Computed values

## Sn4S4Se3Te (space group #156)
HSE06+D3(BJ) results
calculated band gap: 0.00 eV

## TiZrSSe3 (space group #6)
LAK results
calculated band gap: 0.36 eV

## Y2CS (space group R3m)
PBEsol results
remark: doubtful: the gap is so narrow that the bands may be inverted
hole eff. mass (directional harmonic avg.): 0.195 m_0

## Ta2Mo2CoIrRh2 (space group Pmmm), 1 + 1 superlattice
LDA results
remark: doubtful: it includes the strain energy of another functional's geometry
enthalpy of formation: -0.30 eV per atom

## CuBSeS (space group #81), 2 + 2 superlattice
r2SCAN results
hole eff. mass (directional harmonic avg.): 0.619 m_0
median of the energy distribution of optical transitions: 5.447 eV

## Ta3Te (space group Pm-3n)
HSEsol results
near-Fermi-level density of states (DOS, window half-width ≈ 0.4 eV): 0.398 states/eV per atom

## NbMo3 (space group #123)
optB86b-vdW results
near-Fermi-level density of states (DOS, window half-width ≈ 0.4 eV): 0.554 states/eV per atom

## ScCoB2 (space group #38)
PBEsol+DMFT results
max. long-lived d moment (PM state): 0.218 Bohr magnetons
maximum equal-time d-shell moment: 1.459 Bohr magnetons
quasiparticle mass enhancement: 1.236

## Nb3Zn (space group #223)
revTPSS results
near-Fermi-level density of states (DOS, window half-width ≈ 0.4 eV): 1.282 states/eV per atom

## TiS2 (space group P63/mmc)
PBEsol+DMFT results
max. long-lived d moment (PM state): 0.043 Bohr magnetons
maximum equal-time d-shell moment: 1.453 Bohr magnetons
quasiparticle mass enhancement: 1.060

## C15 ScAl2 (space group Fd-3m)
SevenNet-0 (machine-learned potential) results
enthalpy of formation: -0.52 eV per atom
observed: formation enthalpy = -141.6 kJ/mol (reaction calorimetry)

## rutile VO2 (space group #136)
TASK results
magnetic moment: 0.33 Bohr magnetons per atom

## PbSe2 (space group #58)
LDA results
median of the energy distribution of optical transitions: 2.125 eV

## Cu2GeSTe2 (space group #44)
LDA results
remark: doubtful: it includes the strain energy of another functional's geometry
enthalpy of formation: -0.15 eV per atom

## rock-salt NbC (space group Fm-3m)
MS2 results
calculated band gap: 0.00 eV
observed: band gap = 0 eV (NaCl type, a metal, no gap)

## zircon-type HfSiO4
HSE06+BSE results
E_b (lowest direct exciton): 1.015 eV
lowest bright exciton energy: 6.630 eV
refractive index at λ = 589 nm from the Bethe–Salpeter equation: 1.986

## Hg2BiSbAs2 (space group #7), 2 + 2 superlattice
PET-OMAD-S (machine-learned potential) results
bulk modulus: 21 GPa

## AgIn2 (space group #194)
optB88-vdW results
mean atomic volume: 23.5 Å³ per atom
observed: AgIn2 (I4/mcm): volume = 22.17 Å³/atom (diffraction)

## post-perovskite MgGeO3 (space group #63)
HSE06 results
calculated band gap: 4.71 eV
observed: MgGeO3 (Pbca): optical gap = 5.68 eV (polycrystal, 295 K, diffuse reflectance)

## CrSCl, sheet
HISS results
calculated band gap: 3.88 eV

## Fe3Pd2Pt2Ni (space group #107), 1 + 1 superlattice
MACE-MPA-0 (machine-learned potential) results
mean atomic volume: 13.9 Å³ per atom

## GeP, sheet, two layers, parallel, P over Ge
r2SCAN results
conduction band minimum below the vacuum level: 4.60 eV

## Co2PtNi3 (space group #38)
LDA results
remark: doubtful: it includes the strain energy of another functional's geometry
enthalpy of formation: 0.02 eV per atom

## CaMg2Sb2 (space group #139)
PBEsol results
enthalpy of formation: -0.55 eV per atom